| Compound | Symmetry | Case | Theory | Remark | Result | measured |
|---|---|---|---|---|---|---|
| monoclinic ordered WSe1.25S0.75 | Cm | +1.5% uniaxial deformation along [010] | rev-vdW-DF2 | - | E(ε) − E(0) 2.533 meV/atom; uniaxial normal stress (compression negative) 2.789 GPa | - |
| SrCaP4 | C2 | at 2 GPa | r²SCAN | - | d_max from Ca to its first coordination shell 3.146 angstrom; volume change -4.409 % | - |
| Ti3Cu4 | I4/mmm | +1.2% biaxial strain in the (001) plane | r²SCAN | - | density of states within about 0.2 eV of the Fermi energy 0.380 states/eV per atom; spin polarization around the Fermi energy -9.83 %; largest single-site spin moment (m_max) 0.390 μ_B; E(ε) − E(0) 2.594 meV/atom; average in-plane stress (tensile positive) 2.679 GPa | unstrained Ti3Cu4 (I4/mmm): ordered moment = 0.17 μB (single crystal, for Ti, 5 K, single-crystal neutron diffraction) |
| tetragonal Li2BaSiO4 (lithium barium orthosilicate) | I-42m | +2% equibiaxial strain in (100) | r²SCAN | - | median optical transition energy 11.40 eV; E(ε) − E(0) 3.433 meV/atom; average in-plane stress (tensile positive) 2.467 GPa | - |
| triclinic Ga2O11Si3Sn | P1 | - | TASK | - | calculated band gap Eg 4.14 eV | - |
| Ge4H8N2S2 | C2/c | - | r2SCAN+rVV10 | - | electron band mass 0.61 mₑ | - |
| KB2AsO6 | R-3 | on the lattice of KB2SbO6 | r²SCAN | doubtful | mh* (harmonic average over directions) 3.265 mₑ | - |
| rhombohedral ordered Mg0.25Cd0.75S0.5Se0.5 | R3m | +2% equibiaxial strain in (0001) | HSE06 | - | a 3.977 angstrom; unit-cell edge length c 37.64 angstrom; D_calc 5.639 g/cc; ⟨dNN⟩ 2.758 angstrom; shortest Mg–neighbor distance in the first coordination shell 2.683 angstrom; d_max from Mg to its first coordination shell 2.769 angstrom | - |